Calculations on ordered Cs1.5K0.5S (Imm2, orthorhombic) with r²SCAN yield a crystallographic density D_x of 2.31 g/cm^3, an energy above the convex hull of competing phases of 168 meV per atom and an E_coh of 2.55 eV per atom. With r²SCAN, we obtain for NaMn2CuP2 (I4mm, tetragonal) a crystallographic density D_x of 3.66 g/cm^3, an energy above the convex hull of competing phases of 83 meV per atom and an E_coh of 3.50 eV per atom. Calculations on Eu(OH)Br (R3m, rhombohedral) with r2SCAN+rVV10 yield a formation energy per atom of -2.16 eV per atom. With r2SCAN+U, we obtain for NiCoF6 (R-3) a net magnetic moment μ of 0.38 μB/atom. Calculations on MoB (molybdenum monoboride) (Pnma, orthorhombic) with r²SCAN yield a formation energy per atom of -0.50 eV per atom. As measured, MoB (I41/amd) has a formation enthalpy of -103.9 kJ/mol, or -0.5384 eV/atom (powder, 298 K). With r²SCAN, we obtain for MnCrCl4 (Fdd2, orthorhombic) a computed energy gap of 1.04 eV. Calculations on Ba3Mn2O5 (C2/m, monoclinic) with r2SCAN+U yield a crystallographic density D_x of 5.79 g/cm^3. Calculations on Mn2UO6 (P-31m, trigonal) with r2SCAN+U yield a crystallographic density D_x of 7.20 g/cm^3 and a DOS(E_F) of 0.321 per eV per atom. Calculations on BaAuSeF (Cmme, orthorhombic) with HSE06 yield a computed energy gap of 2.37 eV. Calculations on Fe2O2(OH)Cl (Pmn2_1, orthorhombic) with r2SCAN+U+rVV10 yield a crystallographic density D_x of 3.61 g/cm^3. Calculations on Al3CrO6 (R3, rhombohedral) (gap: HSE06, wavelength: 589, thickness: 500) with r2SCAN+U with independent particles and HSE06's gap, where absorption reaches 1 per μm (remark: by direct transitions alone, 0.08 eV above the indirect gap) yield a photon energy at which the absorption coefficient reaches 1 μm⁻¹ of 5.70 eV. Calculations on HgPd2Se3 (P-3m1, trigonal) with r2SCAN+rVV10 yield a crystallographic density D_x of 8.71 g/cm^3, an E_coh of 3.33 eV per atom and a DOS(E_F) of 0.139 per eV per atom.